Calculations on Mo2Tc3Ti4 (P-3m1, #164) with r²SCAN yield a mean atomic volume of 15.1 Å³/atom.
Calculations on Cs6F23Te4Tl2Y (P2/m, #10) with r2SCAN+rVV10 yield a mean atomic volume of 22.3 Å³/atom.
With r²SCAN, we obtain for Hf3AlC2 MAX phase (P63/mmc) a mean atomic volume of 15.2 Å³/atom.
With r²SCAN, we obtain for Zr (Cmcm) a mean atomic volume of 23.2 Å³/atom. Measurements on Zr (Im-3m) find a volume of 23.72 Å³/atom (diffraction).
Calculations on B2Co5Mg2Si (P4/mbm, #127) with r²SCAN yield a mean atomic volume of 10.2 Å³/atom.
Calculations on ordered Sc0.2Ga0.8N (Cmc2_1, #36) with r²SCAN yield a mean atomic volume of 12.0 Å³/atom.
Calculations on AlGa2Pt2 (P-4c2, #116) with r2SCAN+rVV10 yield a mean atomic volume of 16.0 Å³/atom.
With r2SCAN+rVV10, we obtain for Ca2FeGaO6 (P21/c) a mean atomic volume of 10.4 Å³/atom.
Calculations on Mo2Ni6O17Sb2 (R32, #155) with r2SCAN+U+rVV10 yield a mean atomic volume of 11.8 Å³/atom.
With r²SCAN, we obtain for Li5O4Tl (P4_2/nmc, #137) a mean atomic volume of 10.2 Å³/atom. In the lab, it shows a volume of 10.34 Å³/atom (diffraction).
Calculations on Ca2F4LiLu2NaO8Si2 (P2_1, #4) with r²SCAN yield a mean atomic volume of 13.3 Å³/atom.
Calculations on Cs2Mg3O4 (Ibam, #72) with HSE yield a mean atomic volume of 17.6 Å³/atom.
With r²SCAN, we obtain for Mg4N20ReTi15 (P2/m, #10) a mean atomic volume of 9.5 Å³/atom.
With r2SCAN+rVV10, we obtain for Pt3Te2 (R32, #155) a mean atomic volume of 20.9 Å³/atom.
Calculations on Mg4Nb2O9 (P-3c1) with r2SCAN+rVV10 yield a mean atomic volume of 10.7 Å³/atom. Experiment gives it a volume of 10.79 Å³/atom (diffraction).
Calculations on AuO4Ta (P2/c, #13) with r²SCAN yield a mean atomic volume of 12.6 Å³/atom.